* monoclinic W2Mo2CrC5 (space group No. 6), Amm2 site ordering, fraction of unlike pairs = 25%: DFT-PBEsol N(E) within ~0.4 eV of E_F 0.233 states/eV per atom
* tetragonal Ta8Ge (space group No. 139): MS-B86bl volume 17 A^3/atom
* triclinic C14H16Cl2N2O6 (space group No. 2), (100) biaxial strain, ε = +2.4%: rVV10 (remark: doubtful: the result may have an error that comes from the set-up or the analysis) orientationally averaged effective hole mass (harmonic average) 3.144 m0
* tetragonal Ti4Ni5Ga (space group No. 123): DFT-PBEsol volume 13 A^3/atom
* LaSm3N4 (space group Pm-3m), -3.6% uniaxial strain along [110], other dimensions held: HISS maximum local spin moment 4.942 Bohr magnetons
* Au4Cu4Ge (space group I4/mmm): DFT-PBEsol volume 15 A^3/atom
* Ac2HfN2Te2 (space group I4/mmm): mBEEF theoretical energy band gap 1.3 eV
* tetragonal Li (space group No. 139): PET-MAD-S 1.6 (machine-learned potential) elastic constant C44 14.52 GPa, Poisson's ratio (Voigt–Reuss–Hill average) 0.253, polycrystalline P-wave velocity 6.706 km s⁻¹, polycrystalline transverse sound velocity 3.859 km s⁻¹, θ_D from elastic constants 462.8 K; vs observed: Li (Im-3m): transverse speed of sound 2.3 km/s (polycrystal, 295 K, ultrasonic pulse-echo), Debye temperature 344 K (low-temperature value); Li (bcc, Im-3m): Poisson's ratio 0.36 (298 K), longitudinal speed of sound 6030 m/s (293 K)